formula & symmetry & case & theory & remark & result & experiment \\
\hline
rhombohedral indium iron oxide InFe$_{3}$O$_{6}$ & #146 & (0001)-plane biaxial strain: -1% & DFT-PBEsol & - & unit-cell parameter a 5.084 Å; lattice parameter c 13.97 Å; ρ 6.026 g cm⁻³; average nearest-neighbor distance 1.942 Å; smallest first-neighbour distance of oxygen 1.920 Å; d$_{max}$ from O to its first coordination shell 2.255 Å & - \\
delta-molybdenum mononitride & #186 & under uniaxial strain of +2.25% in the [0001] direction & DFT-PBE & - & unit-cell parameter a 5.708 Å; lattice parameter c 5.800 Å; ρ 8.925 g cm⁻³; average nearest-neighbor distance 2.158 Å; smallest first-neighbour distance of nitrogen 2.139 Å; d$_{max}$ from N to its first coordination shell 2.253 Å & unstrained MoN (hexagonal): density = 9.18 g/cm³ (theoretical density); unstrained MoN (hexagonal, P63mc): a = 5.725, c = 5.608 Å (superstructure cell with doubled axes) \\
monoclinic ordered Ta$_{0.5}$Nb$_{0.5}$AsP & #8 & - & optB86b-vdW & doubtful: it includes the strain energy of another functional's geometry & formation energy from the elements -0.60 eV/atom & - \\
CdSnI4 & - & sheet, on the lattice of PbSnI4 & SCAN & - & E$_{vac}$ − E$_{VBM}$ 6.32 eV & - \\
rhombohedral Ru-Rh-Ni-Al compound Ru$_{2}$RhNiAl$_{4}$ & #166 & under uniaxial strain of -2% in the [0001] direction & PET-OMat-S (machine-learned potential) & - & total energy per atom referenced to zero strain 5.089 meV/atom; uniaxial stress (+ tensile, − compressive) -6.393 GPa & - \\
cubic strontium lead tin oxide Sr$_{2}$PbSnO$_{6}$ & #225 & - & DFT (LDA) & - & volume per atom 14.1 Å³/atom & - \\
Bi4SeTe5 & - & sheet, +2% uniaxial strain along a shortest lattice vector & DFT-PBE & doubtful & harmonic average of the effective mass of holes over crystal directions 0.453 m0 & - \\
orthorhombic cobalt ruthenium silicide CoRu$_{2}$Si$_{6}$ & #71 & - & DFT-PBE & without LO-TO splitting & top zone-centre optical mode 430 cm^-1 & - \\
rhombohedral lutetium titanium oxide Lu$_{4}$Ti$_{3}$O$_{12}$ & #148 & (0001)-plane biaxial strain: -1% & DFT-PBEsol & - & total energy per atom referenced to zero strain 2.977 meV/atom; direction-averaged in-plane stress σ$_{ip}$ (positive for tension) -4.123 GPa & - \\
monoclinic PdNiGeSi & #6 & - & DFT-r2SCAN & - & volume per atom 14.1 Å³/atom & - \\
hexagonal Cu$_{2}$TaN$_{2}$Br & #187 & - & SevenNet-l3i5 (machine-learned potential) & without LO-TO splitting & top zone-centre optical mode 443 cm^-1 & - \\
orthorhombic chromium diantimonide & #34 & - & revTPSS & - & magnetization M 0.00 μB per atom & CrSb2 (I4/mcm): saturation moment per atom = 0.4 μB (saturation moment) \\